Computed values

NNbO₂Sr (Ima2, #46)
functional: HSE06 hybrid DFT
calculated band gap: 1.4 eV
observed: NNbO2Sr (phase not stated): band gap = 1.8 eV

HgOSeY (C2, #5)
functional: r2SCAN0
calculated band gap: 3.0 eV

RbIO₃ (rubidium iodate) (R3m, #160), in the KIO₃ lattice
functional: RS-DDH
calculated band gap: 4.6 eV
observed: unstrained RbIO3 (R3m): band gap = 4.0 eV (powder)

InAl2AsSb2 (P3m1), on the lattice of InGa2AsSb2
functional: GW (G₀W₀@r2SCAN)
calculated band gap: 0.6 eV

CoCuRhTa (F4̄3m, #216)
functional: AM05
calculated band gap: 0.0 eV

SiC (silicon carbide) (Cm, #8)
functional: HSE06 hybrid DFT
calculated band gap: 0.0 eV
observed: SiC (4H, P63mc): band gap = 3.2 eV (298 K)

AgCsF₄Rb₂ (Imm2, #44)
functional: HSE06 hybrid DFT
calculated band gap: 4.0 eV

GeSi₂Sn (P3m1, #156), -3% equibiaxial strain in (101̄0)
functional: HSE12s
calculated band gap: 0.0 eV